RbKTl$_{2}$Ag$_{4}$Te$_{4}$ (No. 12) by PBEsol => mean atomic volume 30 A^3/atom
BaSrAuP (No. 216) by TM => mean atomic volume 28 A^3/atom
HfTiSe$_{4}$ (No. 4) by MS0 => mean atomic volume 22 A^3/atom
YCuOSe (No. 129), 5 GPa by PET-OMat-S (machine-learned potential) => mean atomic volume 16 A^3/atom
RbMgAs (P4/nmm) by PET-OMat-S (machine-learned potential) => mean atomic volume 30 A^3/atom
Cr8Al3C (P422) by BEEF-vdW => mean atomic volume 12 A^3/atom
BaCaTiSnO$_{6}$ (No. 216) by MS2 => mean atomic volume 13 A^3/atom
YScS3 (C2/m) by rVV10 => mean atomic volume 24 A^3/atom
La$_{6}$Ti$_{3}$O$_{2}$ (No. 139) by r2SCAN => mean atomic volume 27 A^3/atom
Y$_{2}$Co$_{2}$Te (No. 187) by MACE-MPA-0 (machine-learned potential) => mean atomic volume 22 A^3/atom
Y$_{2}$CuAg (No. 38) by r2SCAN => mean atomic volume 23 A^3/atom
MgO (R3m) by LDA => mean atomic volume 12 A^3/atom [measured: MgO (Fm-3m): volume = 9.28 Å³/atom (77 K, diffraction)]
NiRhAl$_{2}$ (No. 119) by HSE06 => mean atomic volume 13 A^3/atom
AlB$_{2}$N$_{3}$ (No. 119) by PET-OMat-S (machine-learned potential) => mean atomic volume 7 A^3/atom
In$_{2}$Ga$_{2}$AlSb$_{5}$ (No. 160) by r²SCAN+SOC => mean atomic volume 31 A^3/atom
NaO2Cl (C2/c), +1% uniaxial strain along [001] by LDA => mean atomic volume 14 A^3/atom
Li$_{2}$ZnBr$_{3}$Cl (No. 8) by PBEsol => mean atomic volume 26 A^3/atom
Ga3AlSb4 (Amm2) by PET-OMAD-S (machine-learned potential) => mean atomic volume 29 A^3/atom
SrCu$_{4}$P$_{2}$ (No. 166) by r2SCAN => mean atomic volume 16 A^3/atom
Zn$_{4}$Si (No. 87) by HISS => mean atomic volume 15 A^3/atom
BaSrHgSb2 (Cmc21) by PBEsol => mean atomic volume 34 A^3/atom
NiAuBi3 (P21/m) by MACE-MPA-0 (machine-learned potential) => mean atomic volume 26 A^3/atom
NaIO3 (R3c) by LDA => mean atomic volume 14 A^3/atom [measured: NaIO3 (Pna21): volume = 14.94 Å³/atom (diffraction)]
Ag$_{2}$GeS$_{2}$Te (No. 44) by PBE0-1/3+SOC => mean atomic volume 25 A^3/atom
NbWSSe3 (P3m1), at 2 GPa by r²SCAN+rVV10 => mean atomic volume 20 A^3/atom
hexagonal La2O3 (P-3m1), +1.5% uniaxial strain along [1-100] by r²SCAN0 => mean atomic volume 16 A^3/atom [measured: unstrained La2O3 (Ia-3): volume = 18.62 Å³/atom (diffraction)]
Ca2NiN2 (I4/mmm) by SevenNet-l3i5 (machine-learned potential) => mean atomic volume 16 A^3/atom [measured: volume = 15.56 Å³/atom (297 K, diffraction)]
Ag$_{2}$Ga$_{2}$SeTe$_{3}$ (No. 5) by PBEsol => mean atomic volume 28 A^3/atom
NaLiO (Cmmm) by HISS => mean atomic volume 12 A^3/atom
CaZnAl (No. 216) by PET-MAD-S 1.6 (machine-learned potential) => mean atomic volume 24 A^3/atom
K$_{2}$PCl$_{5}$ (No. 107) by r2SCAN => mean atomic volume 28 A^3/atom
W$_{3}$MoSi$_{8}$ (No. 123) by r²SCAN+SOC => mean atomic volume 13 A^3/atom